Simulation summary

With r²SCAN, we obtain for Sc4Re5Al3 (space group #187) a V/N of 17.4 Å3/atom.

Calculations on ZrSiAs (space group #129) with GGA-PBEsol yield a V/N of 17.6 Å3/atom.

Calculations on zinc blende BP (space group #216) with r2SCAN+rVV10 yield a V/N of 11.6 Å3/atom. In the lab, it shows a volume of 11.68 Å³/atom (diffraction).

With r²SCAN, we obtain for Zr5CuBi3 (space group #193) a V/N of 21.9 Å3/atom. Measurements on it find a volume of 22.81 Å³/atom (293 K, diffraction).

With r2SCAN+D4, we obtain for TaMoSe3Br (space group P3m1) a V/N of 23.4 Å3/atom.

Calculations on K2AgSb (space group #160) with r2SCAN+rVV10 yield a V/N of 30.6 Å3/atom. When K2AgSb (C2221) is measured, the volume is 33.97 Å³/atom (diffraction).

Calculations on LuCuSeS (space group #156) with r²SCAN yield a V/N of 20.6 Å3/atom.

With r²SCAN, we obtain for BaZrO2F2 (space group #36) a V/N of 15.9 Å3/atom.

With r²SCAN, we obtain for SrPa2Pt3P3 (space group P-6m2) a V/N of 20.0 Å3/atom.

With r²SCAN, we obtain for defect chalcopyrite ZnGa2Te4 a V/N of 30.8 Å3/atom.

With r2SCAN+D4, we obtain for Hg2SbF6 (space group #12) a V/N of 17.7 Å3/atom.

With r²SCAN, we obtain for La3GeN (space group #62) a V/N of 25.6 Å3/atom.

Calculations on Na2LiCoF6 (space group #12) with r2SCAN+U yield a V/N of 11.1 Å3/atom.

Calculations on Pb(SCN)Cl (space group #62) with r²SCAN yield a V/N of 21.1 Å3/atom. Experiment gives Pb(SCN)Cl (Pnma) a volume of 20.74 Å³/atom (293 K, diffraction).

Calculations on InSeCl (space group #160) with r2SCAN+rVV10 yield a V/N of 26.6 Å3/atom.

Calculations on ThS (space group P63/mmc) with GGA-PBEsol yield a V/N of 22.9 Å3/atom. Experimentally, ThS (Fm-3m) has a volume of 22.93 Å³/atom (diffraction).

Calculations on Na2Pt (space group #140) with r²SCAN yield a V/N of 22.9 Å3/atom.

Calculations on NaLi2BrCl2 (space group #36) with r²SCAN yield a V/N of 24.1 Å3/atom.

With r²SCAN, we obtain for NaNbN2 (space group R-3m) a V/N of 12.0 Å3/atom.

Calculations on LaPdBi2 (space group #129) with r²SCAN yield a V/N of 27.6 Å3/atom.

With r²SCAN, we obtain for LaGeB (space group #109) a V/N of 18.7 Å3/atom.

Calculations on ZrO(OH)2·6H2O (space group #6) (spin-restricted) with r2SCAN+rVV10 yield a V/N of 8.6 Å3/atom.

Calculations on Li4H3F (space group #187) with GGA-PBEsol yield a V/N of 9.3 Å3/atom.

With r²SCAN, we obtain for Ca2RhH6 (space group #99) a V/N of 10.5 Å3/atom.

With r²SCAN, we obtain for CsAg3Re4O16 (space group #5) a V/N of 16.1 Å3/atom.

Calculations on ferruccite (NaBF4) with r2SCAN+rVV10 yield a V/N of 11.3 Å3/atom. In experiments on it, the volume is 12.11 Å³/atom (diffraction).

Calculations on LuCuTeSe (space group #156) with r²SCAN yield a V/N of 24.4 Å3/atom.

With r²SCAN, we obtain for LuSI (space group Pmmn) a V/N of 34.1 Å3/atom.

With r²SCAN, we obtain for Sr2Mg3Ga5 (space group C222) a V/N of 23.0 Å3/atom.

Calculations on MnP-type RhSi with GGA-PBEsol yield a V/N of 13.5 Å3/atom. Experiment gives RhSi (P21/c) a volume of 13.04 Å³/atom (diffraction).

Calculations on Ni4UO5 (space group I4/m) with r2SCAN+U yield a V/N of 10.9 Å3/atom.

Calculations on delafossite CuCoO2 with r2SCAN+U yield a V/N of 9.8 Å3/atom. When it is measured, the volume is 10.05 Å³/atom (diffraction).